crystal & space group & case & method & remark & result & experiment \\
\hline
rock-salt LaAs & Fm-3m & - & PBE+D3(BJ) & doubtful & N(E) within ~0.2 eV of EF 0.104 states/eV per atom & - \\
cubic KTaO3 & #221 & - & DFT (r2SCAN) & - & B0 209 GPa & bulk modulus 235 GPa (cubic perovskite, adiabatic) \\
rhombohedral Al4C3 & #166 & +4.5% (11-20) biaxial strain, out-of-plane dimension fixed & MACE-MPA-0+D3(BJ) (machine-learned potential) & - & elastic strain energy 53.49 meV/atom; avg. in-plane stress (+ = tension) 14.93 GPa & - \\
hexagonal ordered Si0.5Sn0.5 & #186 & (0001) biaxial strain, ε = +1% & DFT-PBE & - & lowest ω_opt(Γ) (< 0 if imaginary) 46.68 1/cm & - \\
orthorhombic TaTi3Si3Ge & #25 & - & DFT-PBEsol & - & N(E) within ~0.2 eV of EF 0.605 states/eV per atom & - \\
trigonal CdGe2SiTe5 & #156 & - & DFT (LDA) & - & cell volume per atom 25.8 Å3/atom & - \\
RuO2 & Pa-3 & - & DFT-PBE & doubtful: it includes the strain energy of another functional's geometry & energy difference ΔE vs. the rutile-type polymorph 75.08 meV/atom & - \\
Mg3SnO4 & Cm & - & DFT (r2SCAN) & doubtful: it includes the strain energy of another functional's geometry & enthalpy of formation -2.47 eV per atom & - \\
monoclinic ordered Cd0.5Zn0.5Te & #8 & (001) biaxial strain, ε = +1.5% & optB88-vdW & - & orientationally averaged effective hole mass (harmonic average) 0.195 m0 & - \\
orthorhombic ordered PtGe0.5Si0.5 & #31 & under +3.6% shear between [001] and [100] & optB88-vdW & - & N(E) within ~0.2 eV of EF 0.242 states/eV per atom & - \\
Ni3Al & Fm-3m & - & LAK & - & cell volume per atom 11.5 Å3/atom & - \\
CaZn2P2 & P-3m1 & +1% biaxial strain in the (0001) plane & DFT-PBEsol & - & cell volume per atom 18.8 Å3/atom & unstrained CaZn2P2 (P-3m1): volume 19.31 Å³/atom (diffraction) \\